compound	space group	case	method	remark	result	expt.
hexagonal LiS	P6̄m2, no. 187	-	HSE06 hybrid DFT	-	calculated band gap 1.1 eV	-
trigonal O₉Sn₂Sr₃Ti	P3̄m1, no. 164	-	SevenNet-l3i5 (machine-learned potential)	-	highest zone-centre vibration of the computed cell 786.1 cm⁻¹	-
CrB-type BV	-	uniaxial strain ∥ [010]: -2.4%	PET-OMAD-S (machine-learned potential)	-	volume 9 Å³/atom	unstrained BV (Cmcm): volume 9.43 Å³/atom (diffraction)
tetragonal Rh₃Ti₂Y	P4/mmm, no. 123	-	r2SCAN meta-GGA	-	phonon-limited resistivity at 300 K 49 μΩ cm	-
orthorhombic AuCrO₂	Cmcm, no. 63	-	MACE-MPA-0 (machine-learned potential)	-	bulk modulus 129 GPa	-
ferroelectric LiO₃Ta	R3c, no. 161	uniaxial strain ∥ [0001]: -1.5%	HSE06+BSE	-	binding energy of the lowest direct exciton 0.574 eV; energy of the lowest bright exciton 4.525 eV; refractive index at 589 nm with excitons 2.375	unstrained LiO3Ta (R3c): refractive index 2.18 (at 633 nm, zero field)
triclinic Ba₄Bi₃O₁₀Sb	P1, no. 1	-	DFT (PBEsol)	-	bulk modulus 49 GPa	-
cubic AuHfMnRh	F4̄3m, no. 216	cell parameters taken from HfMnRuRh	r2SCAN meta-GGA	-	calculated band gap 0.0 eV	-
Zr4RhIn	P4/mmm	-	HSE06 hybrid DFT	-	formation energy -0.5 eV/atom	-
monoclinic AuClIK	Cm, no. 8	-	optB88-vdW	-	volume 43 Å³/atom	-
monoclinic Ca₄ScSe₆Y	C2/m, no. 12	-	DFT (PBEsol)	-	density of states within about 0.4 eV of the Fermi level 0.357 states/eV per atom; shear modulus (Hill average) 40.81 GPa; Young's modulus (Hill average) 100.5 GPa; highest zone-centre vibration of the computed cell 233.8 cm⁻¹; energy of mixing from Ca2ScSe3 and Ca2YSe3 in the Immm structure 0.757 meV/atom; Poisson's ratio (Hill average) 0.232	-
tetragonal HfMoZnZr	P4mm, no. 99	-	DFT (PBEsol)	-	elastic constant C13 94.65 GPa; elastic constant C33 167.3 GPa; elastic constant C44 34.16 GPa; Drude plasma energy (mean over directions) 4.932 eV; Drude plasma energy (in the basal plane) 5.227 eV; Drude plasma energy (along c) 4.282 eV	-
SrCa2Au	P4mm	-	PET-OMat-S (machine-learned potential)	-	formation energy -0.4 eV/atom	-
tetragonal H₄PdSr₂	I4/mmm, no. 139	-	DFT (PBEsol)	without LO-TO splitting	highest zone-center phonon frequency 1765 cm-1	-
monoclinic AgKO₂	C2/c, no. 15	under biaxial strain of +1.5% in the (001) plane	AM05	-	volume 21 Å³/atom	-
Ca3Lu4O9	R32	-	DFT (PBEsol)	-	elastic Debye temperature 389.3 K	-
orthorhombic BaO₄S	Cmcm, no. 63	-	DFT (PBEsol)	-	shear modulus (Hill average) 17.21 GPa; Young's modulus (Hill average) 46.13 GPa; Poisson's ratio (Hill average) 0.341; longitudinal speed of sound in a polycrystal 4.291 km/s; transverse speed of sound in a polycrystal 2.110 km/s	BaO4S (Pnma): Poisson's ratio 0.318 (295 K, Voigt-Reuss-Hill average of measured elastic constants); BaO4S (barite, Pnma): shear modulus 22.8 GPa, Young's modulus 57.8 GPa (polycrystal, natural massive barite), longitudinal speed of sound 4.49 km/s, transverse speed of sound 2.27 km/s
NaCa3Zn2	P4mm	on the lattice of SrCa3Zn2	PET-OMat-S (machine-learned potential)	-	lowest optical phonon at the zone centre (negative if imaginary) 42.94 cm⁻¹	-
wurtzite BP	P6₃mc, no. 186	-	DFT (PBEsol)	-	mean lattice thermal conductivity at 300 K 437.7 W/(m K); lattice thermal conductivity across the c axis at 300 K 465.6 W/(m K); lattice thermal conductivity along the c axis at 300 K 382.0 W/(m K); mean lattice thermal conductivity at 300 K with a single isotope of each element 478.0 W/(m K)	BP (F-43m): thermal conductivity 490 W/(m K) (295 K, time-domain thermoreflectance), thermal conductivity 350 W/(m K) (300 K); BP (zincblende, F-43m): thermal conductivity 4.6 W/(cm K)
monoclinic P₂PdPtSr₂	Pc, no. 7	-	rev-vdW-DF2	-	density of states within about 0.4 eV of the Fermi level 0.432 states/eV per atom	-
CrIr3	Pm-3m	-0.75% biaxial strain in the (110) plane	DFT (PBEsol)	-	volume 13 Å³/atom	-
rhombohedral BiI₆InRb₂	R3̄, no. 148	cell parameters taken from Cs₂InBiI₆	DFT (PBEsol)	without LO-TO splitting	highest zone-center phonon frequency 108 cm-1	-
K2AgPO4	I-42m	-	PBEsol+D3(BJ)	-	hole mass (harmonic mean over directions) 1.737 m_e	-
orthorhombic AlB₂GaN₄	Amm2, no. 38	under biaxial strain of -0.75% in the (001) plane	r2SCAN meta-GGA	without LO-TO splitting	highest zone-center phonon frequency 962 cm-1	-
cubic BaGaSr	F4̄3m, no. 216	-	MS-B86bl	-	formation energy -0.1 eV/atom	-
RbIr2As2	I4/mmm	-	HSE06 hybrid DFT	-	lowest optical phonon at the zone centre (negative if imaginary) 68.05 cm⁻¹	-
rhombohedral F₃MoO₃Rb₃	R3, no. 146	-	r2SCAN meta-GGA	-	volume 19 Å³/atom	-
Na2Al2STeSe2	C2	on the lattice of Ag2Al2STeSe2	HSE06 hybrid DFT	-	calculated smallest direct gap 3.939 eV	-
rhombohedral Au₂InSb	R3̄m, no. 166	-	DFT (PBEsol)	-	formation energy -0.1 eV/atom	-
trigonal GaInMo₂O₈	P3̄m1, no. 164	-	DFT (PBEsol)	-	mean electron effective mass 2.20 m_e	-
monoclinic Cd₄Mg₂Se₅Te	Cm, no. 8	-	DFT (PBEsol)	-	hole mass (harmonic mean over directions) 0.300 m_e; shear modulus (Hill average) 14.05 GPa; Young's modulus (Hill average) 38.39 GPa; highest zone-centre vibration of the computed cell 288.2 cm⁻¹; Poisson's ratio (Hill average) 0.366; longitudinal speed of sound in a polycrystal 3.663 km/s	-
orthorhombic Bi₂Ca₈N₂SeTe	Amm2, no. 38	-	DFT (PBEsol)	-	transverse speed of sound in a polycrystal 2.614 km/s; elastic Debye temperature 294.2 K	-